formula & symmetry & case & theory & remark & result & expt. \\
\hline
W2Mg3 & #69 & - & RPBE & doubtful: it includes the strain energy of another functional's geometry & formation enthalpy 0.42 eV/atom & - \\
TaCu & #187 & - & PBE & - & C13 83.99 GPa; C33 284.3 GPa; C44 51.84 GPa & - \\
ordered MoS0.5Te1.5 & #44 & biaxial ε_∥ = -0.5%, (010) plane & rev-vdW-DF2 & - & volume per atom 23.5 A^3/atom & - \\
WSe2 & - & sheet & rev-vdW-DF2 & - & average two-dimensional elastic modulus E_2D 119.7 N/m & - \\
RuAl2 & #70 & -1% uniaxial deformation along [100] & PBEsol & - & strain-induced change in total energy 1.481 meV per atom; axial stress under uniaxial loading (tensile positive) -3.241 GPa & - \\
La2RuAlO6 & #123 & - & PBEsol & - & electronic DOS in a window of about ±0.2 eV centered on the Fermi energy 0.353 states/eV per atom & - \\
Cu2WS2Se2 & - & sheet, +1.6% biaxial strain in its plane & PBE & - & hole effective mass m_h* harmonically averaged over directions 0.540 m_0 & - \\
HfZrBi2ICl & - & sheet & r²SCAN & - & electron work function 4.40 eV & - \\
WSTe & #187 & - & HSE06 & doubtful: the step to a band edge, which was taken from another method's bands, may not hold here & calculated band gap E_g 0.22 eV & - \\
Ni2PBr & #156 & - & PBE & - & electronic DOS in a window of about ±0.2 eV centered on the Fermi energy 1.043 states/eV per atom; average Fermi velocity 2.121 10⁵ m/s; spin polarization near the Fermi level -51.23 %; maximum local spin moment 0.761 μ_B & - \\
ice VIII (H2O) & I41/amd & +0.5% biaxial strain in the (001) plane & HSE06@PBE & - & calculated smallest direct gap 7.513 eV & unstrained H2O (ice, P63/mmc): optical gap 7.4 eV (ultraviolet absorption edge) \\
MoSeS & P-3m1 & +2.4% biaxial strain in the (0001) plane & GW (G0W0 from LDA) & doubtful: the step to a band edge, which was taken from another method's bands, may not hold here & calculated band gap E_g 1.06 eV & MoSeS (P3m1): band gap 1.96 eV (film, 1 layer, 13 K, scanning tunnelling spectroscopy) \\
Pb2ZrRuO6 & #107 & - & SevenNet-l3i5 (machine-learned potential) & without LO-TO splitting & highest Γ-point phonon frequency 822 cm-1 & - \\
ordered In1.5Al0.5O3 & #146 & - & PBE & - & density 6.524 g/cm3; mean NN distance 2.015 Å; cell parameter a 5.381 Å; unit-cell parameter c 14.23 Å; ⟨d⟩ from the In site to its 6 NNs 2.213 Å & - \\
ordered RuGe0.25Si0.75 & #146 & +1.2% uniaxial deformation along [0001] & PET-OMat-S (machine-learned potential) & - & volume per atom 13.7 A^3/atom & - \\
ordered YSc0.5In0.5N2 & #12 & biaxial ε_∥ = +1%, (100) plane & PBE & - & lowest optical phonon frequency at Γ (imaginary shown as negative) 101.5 cm-1; ε_∞ (isotropic average) 9.480; long-wavelength index of refraction (isotropic average) 3.079 & - \\
BiSbSe3 & #160 & - & LDA & doubtful: it includes the strain energy of another functional's geometry & formation enthalpy -0.34 eV/atom & - \\
ordered Sn0.75Ge0.25O2 & #121 & biaxially strained by +2.4% in the (001) plane, cell otherwise fixed & PBE & - & calculated smallest direct gap 0.606 eV & - \\
Pt3Pd5Ge8 & Pm & - & MACE-MPA-0 (machine-learned potential) & - & bulk modulus 123 GPa & - \\
MnZnO2 & #156 & ↑↓↑↓ spin stacking of (10-10) planes & PBE & - & calculated band gap E_g 0.00 eV & - \\
HfPtSi & #216 & - & PET-OMAD-S+D3(BJ) (machine-learned potential) & - & formation enthalpy -1.03 eV/atom & - \\
Be2RuPt & #123 & +2.4% [100]/[001] shear strain & PBEsol & - & lowest optical phonon frequency at Γ (imaginary shown as negative) 116.3 cm-1 & - \\
YSbSe3 & #71 & - & PBE & doubtful & electronic DOS in a window of about ±0.2 eV centered on the Fermi energy 0.318 states/eV per atom & - \\
AuAlO2 & R-3m & - & PBE & - & lowest optical phonon frequency at Γ (imaginary shown as negative) 119.5 cm-1; ε_∞ (isotropic average) 8.222; long-wavelength index of refraction (isotropic average) 2.867 & - \\